compound  symmetry  expt.  method  equilibrium volume at room temperature (r2SCAN + phonons) [Å³ per atom]
Ruddlesden-Popper Ba2SnO4  I4/mmm  volume 16.17 Å³/atom (diffraction)  r2SCAN, at 300 K with vibrations  16.65
rhombohedral CoNi  R-3m  -  r2SCAN, at 300 K with vibrations  10.73
rhombohedral Mg4ZnSe5  R3m  -  r2SCAN, at 300 K with vibrations  25.75
La2Ga2Pb3  C2/m  -  r2SCAN, at 300 K with vibrations  29.35
trigonal Li3YBi2  P-3m1  -  r2SCAN+rVV10, at 300 K with vibrations  22.89
Pd2As  Cmc21  volume 14.98 Å³/atom (diffraction)  r2SCAN, at 300 K with vibrations  15.75
tetragonal LaFe2P2  I4/mmm  -  r2SCAN, at 300 K with vibrations  17.11
orthorhombic V2P  Pnma  -  r2SCAN, at 300 K with vibrations  12.67
rhombohedral NaSbTe2  R-3m  -  r2SCAN+rVV10, at 300 K with vibrations  31.68
monoclinic La2Cu2Al  C2/c  -  r2SCAN, at 300 K with vibrations  22.83
orthorhombic Sr5Sn2As6  Pbam  volume 28.80 Å³/atom (150 K, diffraction)  r2SCAN+rVV10, at 300 K with vibrations  29.13
tetragonal Sm5Ir2Tl  I4/mcm  -  r2SCAN, at 300 K with vibrations  27.28
hexagonal Nb3AsTe3  P6_3/m  -  r2SCAN, at 300 K with vibrations  24.64
monoclinic Ba2TaN3  C2/c  -  r2SCAN, at 300 K with vibrations  20.51